{"formula": "tetragonal Mn₅Rh", "sg": "P4/mmm, tetragonal", "xc": "r2SCAN", "mean atomic volume [A^3/atom]": 15}
{"formula": "Sr2YFeO6", "sg": "Fm-3m", "xc": "HSE06", "mean atomic volume [A^3/atom]": 13}
{"formula": "tetragonal Ir₂CoNiAl₄", "sg": "P4mm, tetragonal", "xc": "PET-OMat-S (machine-learned potential)", "mean atomic volume [A^3/atom]": 13}
{"formula": "tetragonal Ca₂Au₃As₄", "sg": "P4mm, tetragonal", "xc": "PBEsol", "mean atomic volume [A^3/atom]": 21}
{"formula": "TiCoSi", "sg": "Pnma", "xc": "r2SCAN", "mean atomic volume [A^3/atom]": 13}
{"formula": "monoclinic NbMoCo", "sg": "Cm, monoclinic", "case": "5 GPa", "xc": "HSE06", "mean atomic volume [A^3/atom]": 14}
{"formula": "orthorhombic Hf₇AlC₂N₂", "sg": "Pmm2, orthorhombic", "case": "(001) plane strained biaxially by -1.5%", "xc": "r2SCAN", "mean atomic volume [A^3/atom]": 15}
{"formula": "Mg4Hg2STe5", "sg": "P3m1", "xc": "PET-MAD-S 1.6 (machine-learned potential)", "mean atomic volume [A^3/atom]": 26}
{"formula": "CoCu5", "sg": "P2/m", "xc": "EAM (force field)", "mean atomic volume [A^3/atom]": 12}
{"formula": "rhombohedral Ti₄IrNi₃", "sg": "R3̄m, rhombohedral", "case": "(0001) plane strained biaxially by +0.8%", "xc": "HSE06", "mean atomic volume [A^3/atom]": 14}
{"formula": "cubic MgCuNiIn", "sg": "F4̄3m, cubic", "xc": "PBEsol", "mean atomic volume [A^3/atom]": 15}
{"formula": "orthorhombic Na₂NiS₂", "sg": "Ibam, orthorhombic", "xc": "PBEsol", "remark": "not the ground state", "mean atomic volume [A^3/atom]": 19}
{"formula": "PtAg3", "sg": "I4/mmm", "xc": "r2SCAN+SOC", "mean atomic volume [A^3/atom]": 17}
{"formula": "rhombohedral Ga₄B₃As₇", "sg": "R3, rhombohedral", "xc": "MACE-MPA-0 (machine-learned potential)", "mean atomic volume [A^3/atom]": 19}
{"formula": "cubic Y₃Cr₅O₁₂", "sg": "Ia3̄d, cubic", "xc": "r2SCAN", "mean atomic volume [A^3/atom]": 12}
{"formula": "monoclinic La₃Cu₂Sn₄", "sg": "C2/m, monoclinic", "case": "(100) plane strained biaxially by -1%", "xc": "HSE06", "mean atomic volume [A^3/atom]": 26}
{"formula": "tetragonal Pt₂Pd₃", "sg": "I4/mmm, tetragonal", "xc": "MACE-MPA-0 (machine-learned potential)", "mean atomic volume [A^3/atom]": 15}
{"formula": "Co5PtNi2", "sg": "I4/mmm", "xc": "EAM (force field)", "mean atomic volume [A^3/atom]": 11}
{"formula": "trigonal Ta₃Ru₃Cu₄", "sg": "P3m1, trigonal", "xc": "PBEsol", "mean atomic volume [A^3/atom]": 14}
{"formula": "orthorhombic Ti₅Zn₃", "sg": "Cmmm, orthorhombic", "xc": "PET-OMAD-S (machine-learned potential)", "mean atomic volume [A^3/atom]": 15}
{"formula": "triclinic MgGaF₅", "sg": "P1̄, triclinic", "xc": "HSE06", "mean atomic volume [A^3/atom]": 13}
{"formula": "Sm2CrMoO8", "sg": "I-4m2", "case": "+3% uniaxial strain along [001]", "xc": "MACE-MPA-0 (machine-learned potential)", "mean atomic volume [A^3/atom]": 15}
{"formula": "antiperovskite Ca₃SnO", "sg": "Pm3̄m, cubic", "case": "2 GPa", "xc": "optB88-vdW", "mean atomic volume [A^3/atom]": 22, "lab value": "Ca3SnO (Pm-3m) at ambient pressure: volume 22.59 Å³/atom (diffraction)"}
{"formula": "monoclinic Rh₃Ni₇", "sg": "C2/m, monoclinic", "case": "(100) plane strained biaxially by -2%", "xc": "PBEsol", "mean atomic volume [A^3/atom]": 11}